DFT results

When MoNi₃Zn₂ (space group P4/mmm, #123) is calculated with r²SCAN, the atomic volume is 12.0 A^3/atom.
Measurements on KAlSiO4 (P63) find a volume of 14.35 Å³/atom (diffraction). When KAlSiO4 (space group I-4) is calculated with MACE-MPA-0 (machine-learned potential), the atomic volume is 16.0 A^3/atom.
Experiment gives K3YV2O8 (P-3m1) a volume of 16.37 Å³/atom (293 K, diffraction). When K3YV2O8 (space group P-3m1) is calculated with r2SCAN+SOC, the atomic volume is 16.3 A^3/atom.
We ran PET-OMat-S (machine-learned potential) on SrPbTi₂O₆ (space group Pmm2, #25) (remark: doubtful: it relaxed to a cell whose proportions differ from the given one's by over 8%) and found that its lowest optical phonon frequency at Γ (imaginary shown as negative) is 72.40 1/cm, its directionally averaged lattice thermal conductivity κ_L at 300 K is 3.546 W/m·K and its isotopically pure lattice thermal conductivity κ_pure at 300 K, averaged over x, y and z is 3.554 W/m·K.
We ran SOGGA11 on HfV₃Si₂C₆ (space group P3m1, #156) and found that its average DOS within approximately ±0.4 eV of the Fermi level is 0.539 states/eV per atom.
When Mn₃FeNi₂ (space group P4/mmm, #123) (+3% (110) biaxial strain) is calculated with MEAM (force field), the lowest optical phonon frequency at Γ (imaginary shown as negative) is 116.8 1/cm.
When Ti₂GaC (space group R3m, #160) is calculated with HSE, the formation energy per atom is -0.87 eV atom⁻¹.
We ran DFT-LDA on TiCuAl6 (space group P4/mmm) and found that its average DOS within approximately ±0.2 eV of the Fermi level is 0.546 states/eV per atom.